Computed values

monoclinic Li2PdBr4 (lithium tetrabromopalladate(II)) (No. 12) was studied in r2SCAN+rVV10, where its atomic volume equals 23.1 Å3/atom. Within r2SCAN+rVV10, Mo5Sb4 (I4/m) is found to have an atomic volume of 19.6 Å3/atom. Within r2SCAN, Pb24O47(OH) (Pm) (no spin) is found to have an atomic volume of 14.0 Å3/atom. Ni2Ga (P63/mmc) was studied in r2SCAN, where its atomic volume equals 11.4 Å3/atom. tetragonal Bi3Pd12Zn (No. 123) was studied in r2SCAN, where its atomic volume equals 16.6 Å3/atom. tetragonal KNaNbNdO5 (No. 129) was studied in r2SCAN+rVV10, where its atomic volume equals 14.9 Å3/atom. Within r2SCAN+rVV10, rhombohedral BiO6Sm3 (No. 148) is found to have an atomic volume of 16.5 Å3/atom. Within HSE06, triclinic Hf7O16Ti (No. 2) is found to have an atomic volume of 11.3 Å3/atom. cubic O3SrV was studied in r2SCAN+U, where its atomic volume equals 11.4 Å3/atom. When it is measured, the volume is 11.32 Å³/atom (diffraction). PbCd16Be7O24 (P1) (no spin) was studied in r2SCANh, where its atomic volume equals 12.6 Å3/atom. Within r2SCAN, orthorhombic IrB2 (iridium diboride) (No. 59) is found to have an atomic volume of 9.5 Å3/atom. Within r2SCAN+rVV10, cubic GaO6Sc3 (No. 206) (NSP calculation) is found to have an atomic volume of 11.3 Å3/atom. Within r2SCANh, Y16Zn7PdS32 (P-43m) is found to have an atomic volume of 23.6 Å3/atom. Ca2AlO3I (P4/nmm) was studied in r2SCAN, where its atomic volume equals 16.2 Å3/atom. Within r2SCAN, NaTc3P2 (C2/m) is found to have an atomic volume of 17.0 Å3/atom. Within r2SCAN, Cs16ClF15 (Fm-3m) is found to have an atomic volume of 24.9 Å3/atom. Pt2Ag3 (R-3m) was studied in r2SCAN, where its atomic volume equals 16.2 Å3/atom. monoclinic AsBa8Nb15O48 (No. 8) was studied in r2SCANh, where its atomic volume equals 13.7 Å3/atom. Within r2SCAN, Sc2CuAl3 (R-3m) is found to have an atomic volume of 17.0 Å3/atom. orthorhombic Ag3B5O9 (No. 19) was studied in r2SCAN, where its atomic volume equals 10.3 Å3/atom. In the lab, Ag3B5O9 (P212121) shows a volume of 10.33 Å³/atom (293 K, diffraction). Within r2SCAN, rhombohedral BiSc2Te (No. 166) is found to have an atomic volume of 26.3 Å3/atom. Within r2SCAN+rVV10, cubic Bi12Ni4Sr (No. 204) is found to have an atomic volume of 26.3 Å3/atom. Within vdW-DF-cx, trigonal Bi4GeS7 (No. 164) is found to have an atomic volume of 24.6 Å3/atom. Within r2SCAN, rocksalt sodium fluoride is found to have an atomic volume of 12.1 Å3/atom. In the lab, it shows a volume of 12.44 Å³/atom (303 K, diffraction). monoclinic Bi4O4Se3 (No. 8) was studied in r2SCAN+rVV10, where its atomic volume equals 19.5 Å3/atom. CaPtCu (Imma) was studied in r2SCAN+rVV10, where its atomic volume equals 17.2 Å3/atom. orthorhombic As3NaSn3 (No. 26) was studied in r2SCAN+rVV10, where its atomic volume equals 28.3 Å3/atom. Within r2SCAN+rVV10, BaCu2S2 (I4/mmm) is found to have an atomic volume of 18.8 Å3/atom. In the lab, BaCu2S2 (Pnma) shows a volume of 19.67 Å³/atom (diffraction). Within r2SCAN, monoclinic Bi8K2Se13 (No. 12) is found to have an atomic volume of 30.8 Å3/atom. orthorhombic CsDyHgTe3 (No. 63) was studied in r2SCAN+rVV10, where its atomic volume equals 36.5 Å3/atom. Within r2SCAN+U, monoclinic Ca2CoO6Ta (No. 11) is found to have an atomic volume of 11.6 Å3/atom. Within r2SCAN, Er4P3I (P63/mmc) is found to have an atomic volume of 23.7 Å3/atom.